Calculations on Ge<sub>5</sub>Si<sub>3</sub>C<sub>4</sub> [Pm] with revTPSS yield a calculated band gap E<sub>g</sub> of 0.00 eV.
With DFT (PBEsol), we obtain for AlIn<sub>3</sub>O<sub>6</sub> [R3] a crystal density of 6.710 g/cm³, an average nearest-neighbor distance ⟨d<sub>NN</sub>⟩ of 1.996 angstrom, an a-axis length of 5.337 angstrom, a lattice parameter c of 14.07 angstrom and a ⟨d⟩ from the In site to its 6 NNs of 2.194 angstrom.
Calculations on NbTaSe<sub>5</sub> [I4mm] (pressure: 2 GPa) with DFT (PBEsol) yield a relative volume change of -4.567 %.
With DFT (PBE), we obtain for HZO [P-4m2] (uniaxial [100] strain of -1%) (remark: doubtful) a m<sub>h</sub>* (harmonic average over directions) of 1.253 mₑ.
With DFT (PBE), we obtain for Ti<sub>2</sub>LaKO<sub>6</sub> [I-42m] a volume per atom of 12.1 A^3/atom.
With DFT (PBEsol), we obtain for ScSbO<sub>4</sub> [I4<sub>1</sub>/amd] a crystal density of 4.921 g/cm³, an average nearest-neighbor distance ⟨d<sub>NN</sub>⟩ of 1.926 angstrom, an a-axis length of 6.844 angstrom, a lattice parameter c of 6.647 angstrom and a ⟨d⟩ from the Sb site to its 4 NNs of 1.888 angstrom.
Calculations on cobalt [Fm-3m] (uniaxial [110] strain of -1.5%) with EAM (force field) yield a volume per atom of 11.2 A^3/atom. Experiment gives unstrained Co (Fm-3m) a volume of 11.17 Å³/atom (diffraction).
Calculations on MoPt [P-3m1] (on the lattice of MoRu) with DFT (r2SCAN) yield a mean density of states in a window of roughly ±0.2 eV centred on E<sub>F</sub> of 1.032 states/eV per atom.
Calculations on ZrSSe [P2/m] with PBE+D3(BJ) yield a volume per atom of 23.1 A^3/atom.
Calculations on Fe3PtPdNi [Pmm2] with DFT (r2SCAN) yield a magnetization M of 1.82 μB per atom.
With DFT (PBEsol), we obtain for MoTaV<sub>2</sub>S<sub>8</sub> [P-6m2] ((0001)-plane biaxial strain: +1.5%) a magnetization M of 0.14 μB per atom.
Calculations on BaCaPd4Sb4 [I4/mmm] with PET-OMAD-S (machine-learned potential) (remark: without LO-TO splitting) yield a highest optical phonon frequency at Γ of 202 cm^-1.
Calculations on C<sub>3</sub>Si [P-4m2] ((001)-plane biaxial strain: +2%) with GW (G₀W₀@PBE) yield a calculated lowest direct bandgap of 2.645 eV.
With LAK, we obtain for niobium arsenide [I4<sub>1</sub>md] a G<sub>Hill</sub> of 79.93 GPa, a Young's modulus (Voigt–Reuss–Hill average) of 204.8 GPa, an elastic stiffness coefficient c<sub>11</sub> of 268.9 GPa, an elastic stiffness coefficient c<sub>12</sub> of 122.3 GPa, an elastic stiffness coefficient c<sub>13</sub> of 106.1 GPa and an elastic stiffness coefficient c<sub>33</sub> of 212.2 GPa.
With DFT (r2SCAN), we obtain for a nanosheet of TiSeTe (using the MoSeTe cell parameters) (remark: doubtful) a vacuum work function of 4.81 eV.
Calculations on W<sub>4</sub>SeTe<sub>7</sub> [P3m1] with DFT (PBE) (remark: doubtful: it includes the strain energy of another functional's geometry) yield an enthalpy of formation of -0.05 eV atom⁻¹.
Calculations on dinickel silicide [Fm-3m] with DFT (r2SCAN) yield a mean density of states in a window of roughly ±0.2 eV centred on E<sub>F</sub> of 0.673 states/eV per atom and a mean Fermi velocity ⟨v<sub>F</sub>⟩ of 4.465 10⁵ m/s.
Calculations on NbTiGe<sub>2</sub>Si<sub>2</sub> [C2] with PET-OMat-S (machine-learned potential) (remark: without LO-TO splitting) yield a highest optical phonon frequency at Γ of 356 cm^-1.
With PET-OMat-S (machine-learned potential), we obtain for Al<sub>3</sub>NiCo [R3m] ((0001)-plane biaxial strain: -3%) an E<sub>strain</sub> of 14.33 meV atom⁻¹ and an average of the two in-plane principal stresses (tension taken as positive) of -5.617 GPa.
With DFT (PBE), we obtain for copper peroxide [Fd-3m] ((001)-plane biaxial strain: -2%) a mean density of states in a window of roughly ±0.4 eV centred on E<sub>F</sub> of 0.685 states/eV per atom, a near-E<sub>F</sub> spin polarization of 47.25 %, a maximum spin magnetic moment on a single atom of 0.304 Bohr magnetons, an E<sub>strain</sub> of -2.089 meV atom⁻¹ and an average of the two in-plane principal stresses (tension taken as positive) of 0.150 GPa.
With MACE-MPA-0+D3(BJ) (machine-learned potential), we obtain for WMoS3Te [P3m1] (-4.5% biaxial strain in the (0001) plane) a volume per atom of 18.0 A^3/atom.
Calculations on Ba2RuPbO6 [P4/mmm] with SevenNet-l3i5 (machine-learned potential) yield an elastic stiffness coefficient c<sub>44</sub> of 56.83 GPa.
With DFT (PBEsol), we obtain for Ti<sub>2</sub>CN [R-3m] (uniaxial [0001] strain of -1.6%) an average strain perpendicular to the loading direction of 0.382 %.
With DFT-LDA, we obtain for Ti<sub>2</sub>SSe<sub>3</sub> [P3m1] (remark: doubtful: it includes the strain energy of another functional's geometry) an enthalpy of formation of -1.23 eV atom⁻¹.
With DFT-LDA, we obtain for Sn2OF5 [C2/m] an enthalpy of formation of -2.48 eV atom⁻¹.
With DFT (PBEsol), we obtain for HfSnO4 [Cmmm] (-0.8% biaxial strain in the (010) plane) an E<sub>strain</sub> of 3.085 meV atom⁻¹ and an average of the two in-plane principal stresses (tension taken as positive) of -4.710 GPa.
With DFT (PBEsol), we obtain for Ce<sub>2</sub>NAs [P3m1] a magnetization M of 0.50 μB per atom.
With PBE+D3(BJ), we obtain for Bi<sub>4</sub>O<sub>4</sub>Cl<sub>3</sub>Br [Amm2] ((001)-plane biaxial strain: -1.5%) a volume per atom of 19.1 A^3/atom.
With MACE-MPA-0 (machine-learned potential), we obtain for AgIrO<sub>3</sub> [Fd-3m] a longitudinal wave velocity of the polycrystalline aggregate of 4.518 km/s, a transverse sound velocity v<sub>t</sub> of the polycrystalline aggregate of 2.367 km/s and a Debye temperature derived from elastic moduli of 335.0 K.
With DFT (PBEsol), we obtain for V<sub>5</sub>B<sub>2</sub>Si [I4/mcm] ((100)-plane biaxial strain: +0.8%) a volume per atom of 11.0 A^3/atom. In the lab, unstrained V5B2Si (I4/mcm) shows a volume of 11.38 Å³/atom (diffraction).
With MACE-MPA-0+D3(BJ) (machine-learned potential), we obtain for hexagonal yttrium orthoaluminate (uniaxial [1-100] strain of -2.4%) a volume per atom of 11.8 A^3/atom. In experiments on unstrained YAlO3 (P63/mmc), the volume is 12.34 Å³/atom (diffraction).
With rev-vdW-DF2, we obtain for FeZnTe2 [P-4m2] (+2.4% uniaxial strain along [110]) a magnetization M of 0.00 μB per atom.